Computed values

Formula  Space group  System  Method  V/N [Å3/atom]  experiment
BaAl₂Se₄  No. 40  -  r²SCAN+D4  29.9  -
orthorhombic lanthanum orthotantalate  -  -  r2SCAN  13.7  volume 13.70 Å³/atom (diffraction)
Co₂Fe₃  No. 12  (001) plane strained biaxially by +2.4%  MEAM (force field)  11.9  -
ZnGa4P4S  R3m  -  PBEsol  20.0  -
CuAl₂BiSe₂  No. 119  -  PBEsol  24.6  -
Sr4SnSi2GeO12  P1  -  rigid-ion Morse (force field)  15.4  -
Nb₂TiMo  No. 35  -  optB88-vdW  17.0  -
TaNO  No. 109  (001) plane strained biaxially by -0.75%  r2SCAN  13.0  unstrained TaNO (P21/c): volume 10.76 Å³/atom (diffraction)
SrMg₃S₄  No. 123  -  mBEEF  20.5  -
Mo₂IrRh  No. 139  -  MACE-MPA-0 (machine-learned potential)  14.9  -
scandium orthovanadate (ScVO₄)  No. 13  -  PET-MAD-S 1.6+D3(BJ) (machine-learned potential)  10.1  ScVO4 (I41/amd): volume 11.72 Å³/atom (diffraction)
cubic perovskite lithium metatantalate  -  -  MACE-MPA-0 (machine-learned potential)  12.4  LiTaO3 (R3c): volume 10.57 Å³/atom (293 K, diffraction)
CsBC  No. 187  -  HSE06  14.8  -
Bi2InSbSe6  Pm  -  PBEsol  28.5  -
SrAl2S4  I422  -  PBEsol  22.8  -
Hg5SeTe4  Imm2  -  PET-OMat-S (machine-learned potential)  35.7  -